Calculated properties

compound, space group, system, method, average volume per atom [Å³ per atom], experiment
Li4Sr3Ge2N6, C2/m, -, DFT (r2SCAN), 13, volume = 12.94 Å³/atom (diffraction)
In3AlP3As, Amm2, -, DFT (r2SCAN), 25, -
RhAsSe, P213, +0.75% biaxial strain in the (111) plane, DFT (r2SCAN), 18, -
Be2SnPbSb4, "I-4, tetragonal", -, SCAN, 28, -
Al2S2Te, I41md, -, hybrid DFT (HSE06), 26, -
HfZr2Se3Te3, P3m1, -, HSE06+D3(BJ), 26, -
RaPbSO6, "P312, trigonal", -, DFT (r2SCAN), 15, -
Ca5Se4Te, "I4/m, tetragonal", -3% biaxial strain in the (001) plane, DFT-PBEsol, 25, -
ErNbSi, "P4/nmm, tetragonal", -, DFT-PBEsol, 20, -
TiSn3O8, Immm, -, DFT (r2SCAN), 12, -
wurtzite boron monophosphide, -, +0.8% uniaxial strain along [0001], GFN1-xTB (tight binding), 12, unstrained BP (F-43m): volume = 11.77 Å³/atom (diffraction)
Gd2BiO2, "I4/mmm, tetragonal", -2% biaxial strain in the (001) plane, DFT-PBEsol, 20, -
LiCuGa2Se4, I-4, -, HSEsol, 22, -
cuprous nitride, "Pm-3m, cubic", -, BLYP, 15, volume = 13.87 Å³/atom (diffraction)
Cs3RbSe2, "P-4m2, tetragonal", -, optPBE-vdW, 49, -
FeNi3S4, "P-43m, cubic", -, optB88-vdW, 17, -